{"compound": "monoclinic Ni4SiGe3", "space_group": "Pm, No. 6", "method": "DFT (PBEsol)", "formation energy from the elements [eV per atom]": -0.42}
{"compound": "Pb4Sn3Se7", "space_group": "R3m", "method": "MACE-MPA-0 (machine-learned potential)", "formation energy from the elements [eV per atom]": -0.51}
{"compound": "cubic CuSe", "space_group": "Fm-3m, No. 225", "method": "DFT (r2SCAN)", "formation energy from the elements [eV per atom]": -0.12, "observed": "CuSe (P63/mmc): formation enthalpy -39.5 kJ/mol (powder, 298.15 K, calorimetry)"}
{"compound": "monoclinic Ta3NbTi2C6", "space_group": "C2, No. 5", "method": "DFT (PBEsol)", "remark": "doubtful: it includes the strain energy of another functional's geometry", "formation energy from the elements [eV per atom]": -0.79}
{"compound": "hexagonal Mn4C2AsCl", "space_group": "P-6m2, No. 187", "method": "DFT (r2SCAN)", "formation energy from the elements [eV per atom]": -0.20}
{"compound": "rhombohedral InGaSeTe", "space_group": "R3m, No. 160", "method": "PET-OMat-S (machine-learned potential)", "remark": "doubtful: it includes the strain energy of another functional's geometry", "formation energy from the elements [eV per atom]": -0.38}
{"compound": "trigonal Hg2Zn2S3Se", "space_group": "P3m1, No. 156", "method": "DFT (LDA)", "formation energy from the elements [eV per atom]": -0.52}
{"compound": "tetragonal Zr2Ni", "space_group": "I4/mcm, No. 140", "method": "TPSS", "remark": "doubtful: it includes the strain energy of another functional's geometry", "formation energy from the elements [eV per atom]": -0.33, "observed": "formation enthalpy -112 kJ/mol, or -0.386 eV/atom (powder, calorimetry)"}